Calculated properties

crystal; space group; method; result; measured
copper tetracyanonickelate (CuNi(CN)4); Cmcm; r2SCAN+rVV10; calculated band gap 1.20 eV; band gap 2.7 eV (powder, diffuse reflectance edge)
Ba11Ga9C60; Cm; r2SCAN+rVV10; energy of formation -0.14 eV per atom; -